Computed values

[rev-vdW-DF2] Mo3WTe8 (space group Imm2), -1% biaxial strain in the (010) plane: calculated band gap = 0.7 eV
[rev-vdW-DF2] lead cadmium selenide PbCdSe₂ (space group P6̄m2, no. 187): volume = 35 Å³ per atom
[DFT (PBEsol)] intermetallic BaMn₂Bi₂ (space group I4/mmm, no. 139): net moment = 0.0 μB per atom
[PET-OMat-S (machine-learned potential)] ordered PbZr₀.₅Ti₀.₅O₃ (space group I4/m, no. 87), +1% biaxial strain in the (110) plane: energy relative to the unstrained cell = 2.518 meV/atom, mean in-plane stress, positive in tension = 2.932 GPa
[PBE+D3(BJ)] vanadium tungsten niobium sulfide VW₂NbS₈ (space group Pmm2, no. 25), -0.8% biaxial strain in the (010) plane: volume = 17 Å³ per atom
[HSE06@PBE] 8H-SiC (space group P6₃mc, no. 186), -0.8% biaxial strain in the (0001) plane: calculated band gap = 2.6 eV [experiment: unstrained SiC (8H, P63mc): band gap = 2.86 eV (indirect, exciton gap)]
[r2SCAN meta-GGA] hcp Y, at 2 GPa: calculated band gap = 0.0 eV [experiment: Y (α, P63/mmc) at ambient pressure: band gap = 0 eV (a metal, no gap)]
[DFT (PBE)] cobalt nickel silicide CoNi₂Si₆ (space group I4/mmm, no. 139), at 4.5 GPa: density of states within about 0.2 eV of the Fermi level = 0.137 states/eV per atom
[mBJ] yttrium aluminum oxide Y₃AlO₆ (space group R3, no. 146): mean electron mass = 1.96 electron masses
[DFT (PBE)] ordered Rb₀.₅Li₀.₅TaO₃ (space group Pmm2, no. 25), on the lattice of KLiTa2O6: mean distance to the nearest neighbour = 2.033 Å, mean distance from the Rb site to its 12 nearest neighbours = 2.872 Å
[DFT-LDA] SnTiS₃Se (space group P3m1, no. 156) (remark: doubtful: it includes the strain energy of another functional's geometry): energy of formation = -0.7 eV per atom
[DFT (PBEsol)] titanium palladium nickel silicide TiPdNi₂Si₄ (space group Pm, no. 6): shortest distance from Ni to its first shell of neighbours = 2.332 Å, longest distance from Ni to its first shell of neighbours = 2.964 Å
[DFT-LDA] macedonite (TiPbO₃): elastic constant C33 = 79.11 GPa, elastic constant C44 = 62.59 GPa, Poisson's ratio (Hill average) = 0.267, longitudinal speed of sound in a polycrystal = 4.721 km/s, transverse speed of sound in a polycrystal = 2.660 km/s, elastic Debye temperature = 383.5 K [experiment: C33 = 60 GPa (single crystal, Brillouin scattering), C44 = 69 GPa (tetragonal), Poisson's ratio = 0.2 (perovskite, ceramic, approximate), Debye temperature = 337 K (polycrystal, calorimetric, specific heat)]
[WC] rock-salt InN (space group Fm-3m): volume = 13 Å³ per atom [experiment: InN (P63mc): volume = 15.39 Å³/atom (diffraction)]
[DFT (PBE)] ordered Hg₀.₅Mg₀.₅S (space group P3m1, no. 156), +1% uniaxial strain along [0001]: lattice constant a = 4.135 Å, lattice constant c = 6.775 Å, density = 4.784 g/cm³, mean distance to the nearest neighbour = 2.510 Å, shortest distance from Mg to its first shell of neighbours = 2.484 Å, longest distance from Mg to its first shell of neighbours = 2.494 Å
[revTPSS] GeSnC (space group P3m1, no. 156) (remark: doubtful: it includes the strain energy of another functional's geometry): energy of formation = 1.4 eV per atom
[DFT (PBE)] titanium niobium nitride Ti₅Nb₂N₇ (space group C2/m, no. 12), C2/m order with 48% unlike pairs: density of states within about 0.4 eV of the Fermi level = 0.442 states/eV per atom
[DFT (PBEsol)] cobalt germanide CoGe₂ (space group Cmce, no. 64): density of states within about 0.4 eV of the Fermi level = 0.445 states/eV per atom
[DFT (PBE)] ScSbSeTe₂, sheet: calculated band gap = 0.8 eV
[DFT (PBEsol)] ordered Sn₀.₂₅Si₀.₇₅ (space group P3m1, no. 156): volume = 23 Å³ per atom
[DFT (PBE)] intermetallic TaMnCoAl (space group F4̄3m, no. 216), +0.75% uniaxial strain along [110]: density = 10.11 g/cm³, mean distance to the nearest neighbour = 2.571 Å, shortest distance from Co to its first shell of neighbours = 2.570 Å, longest distance from Co to its first shell of neighbours = 2.589 Å, mean transverse strain = -0.186 %
[r2SCAN meta-GGA] magnesium antimonide Mg₃Sb₂ (space group P3̄m1, no. 164), -1% biaxial strain in the (11-20) plane: lattice constant a = 4.542 Å, lattice constant c = 7.171 Å, density = 4.065 g/cm³, mean distance to the nearest neighbour = 2.864 Å, shortest distance from Sb to its first shell of neighbours = 2.812 Å, longest distance from Sb to its first shell of neighbours = 3.112 Å [experiment: unstrained Mg3Sb2 (P-3m1): a = 4.564, c = 7.231 Å (polycrystal, powder X-ray diffraction); unstrained Mg3Sb2 (hexagonal, P-3m1): density = 4 g/cm³]
[MACE-MPA-0 (machine-learned potential)] intermetallic TaMo₂ (space group P3̄m1, no. 164): energy of formation = -0.1 eV per atom
[DFT (PBE)] barium nickel phosphide Ba₄Ni₅P₅ (space group Cmcm, no. 63): energy of formation = -0.7 eV per atom
[vdW-DF-C09] bismuth niobium oxide BiNbO₄ (space group P4̄m2, no. 115): calculated smallest direct gap = 0.935 eV [experiment: BiNbO4 (P-1): optical gap = 3.36 eV (at an unstated temperature, by diffuse reflectance, on a polycrystal)]
[r2SCAN meta-GGA] ordered Hg₀.₈Zn₀.₂Se₀.₂Te₀.₈ (space group I4̄, no. 82): lattice constant a = 10.11 Å, lattice constant c = 6.417 Å, density = 7.374 g/cm³, mean distance to the nearest neighbour = 2.674 Å
[optB88-vdW] ordered Cs₀.₅Rb₀.₅Cl₀.₅I₀.₅ (space group P4mm, no. 99) (remark: without LO-TO splitting): top optical phonon = 98 cm⁻¹
[DFT-LDA] NbS2Cl2 (space group C2/m), -2.4% uniaxial strain along [100] (remark: doubtful): mean electron mass = 0.68 electron masses
[DFT (PBEsol)] MgMn6Sn6 (space group P6/mmm), +2% biaxial strain in the (0001) plane, other dimensions held: mean distance to the nearest neighbour = 2.731 Å, shortest distance from Mn to its first shell of neighbours = 2.701 Å, longest distance from Mn to its first shell of neighbours = 2.813 Å
[PET-OMAD-S (machine-learned potential)] Ga-I, -4.5% biaxial strain in the (001) plane: volume = 18 Å³ per atom [experiment: unstrained Ga (Cmce): volume = 19.59 Å³/atom (diffraction)]
[TPSS] indium sulfide InS, sheet, -1.5% uniaxial strain in its plane, at right angles to a shortest lattice vector: ionization potential = 6.5 eV
[DFT-LDA] ordered Cd₀.₅Zn₀.₅SnO₂ (space group Imm2, no. 44), at 1.5 GPa: mean electron mass = 0.70 electron masses